Compound & Symmetry & System & Method & Remark & Volume [Å³/atom] & lab value \\
\hline
CsBiMo2O8 & P-3m1 & - & DFT (PBEsol) & - & 22 & - \\
GaAlN2 & P3m1 & at 20 GPa & PBE+D3 & - & 10 & - \\
Pd4SiGe3 & P21/m & - & r2SCAN+SOC & - & 16 & - \\
Cd3In & Pm-3m & - & DFT (r2SCAN) & - & 23 & - \\
Ta$_4$C$_3$Si & P6$_3$/mmc & - & PET-MAD-S 1.6 (machine-learned potential) & - & 12 & - \\
cubic SrTiO$_3$ & Pm-3m & - & DFT (PBE) & - & 12 & volume 11.91 Å³/atom (diffraction) \\
CaMgPt$_6$O$_8$ & Pm-3 & - & MACE-MPA-0 (machine-learned potential) & - & 12 & - \\
PrAlGe & I4$_1$md & - & DFT (r2SCAN) & - & 23 & volume 22.07 Å³/atom (diffraction) \\
auricupride (AuCu$_3$) & - & P = 4 GPa & EAM (force field) & - & 13 & AuCu3 (Pm-3m) at ambient pressure: volume 13.08 Å³/atom (diffraction) \\
SnSiGe2 & R3m & - & GFN1-xTB (tight binding) & - & 25 & - \\
ordered Hf$_{0.2}$Zr$_{0.8}$N & I4/m & uniaxial [001] strain of -1.5% & PET-MAD-S 1.6 (machine-learned potential) & - & 12 & - \\
Ta$_2$O$_5$ & Cm & uniaxial [001] strain of +4.5% & MACE-MPA-0+D3(BJ) (machine-learned potential) & - & 13 & unstrained Ta2O5 (Pmmm): volume 12.73 Å³/atom (diffraction) \\
ordered Al$_{0.25}$Ga$_{0.75}$N & P3m1 & - & GFN1-xTB (tight binding) & - & 13 & - \\
TaSnPt$_2$Se$_8$ & P2/m & - & vdW-DF-C09 & - & 23 & - \\
ordered GeS$_{0.5}$Se$_{0.5}$ & Pmc2$_1$ & - & rVV10 & - & 24 & - \\
ordered Hf$_{0.8}$Ti$_{0.2}$C & R-3m & - & DFT (PBEsol) & - & 12 & - \\
ordered Nb$_{0.5}$Ta$_{0.5}$Al$_3$ & Cmmm & - & MACE-MPA-0 (machine-learned potential) & - & 15 & - \\
ordered BaSc$_2$Hf$_{0.5}$Zr$_{0.5}$O$_6$ & Pm & P = 8 GPa & DFT (PBEsol) & - & 12 & - \\
KLiTaNbO6 & R3 & - & DFT (PBEsol) & - & 12 & - \\
ordered W$_{0.75}$Mo$_{0.25}$ & P2/m & -1.6% equibiaxial strain in (100) & EAM (force field) & - & 16 & - \\
ordered InSe$_{0.5}$S$_{0.5}$ & R3m & uniaxial [0001] strain of +1.5% & DFT-LDA & - & 26 & - \\
ordered InAs$_{0.25}$Sb$_{0.75}$ & Cm & P = 0.5 GPa & DFT (r2SCAN) & - & 33 & - \\
Hf$_3$VCN$_3$ & I4mm & -1% equibiaxial strain in (001) & DFT (PBE) & doubtful & 11 & - \\
ThAl$_2$ & P6/mmm & uniaxial [0001] strain of -1.2% & DFT (PBEsol) & - & 23 & unstrained ThAl2 (P6/mmm): volume 23.13 Å³/atom (diffraction) \\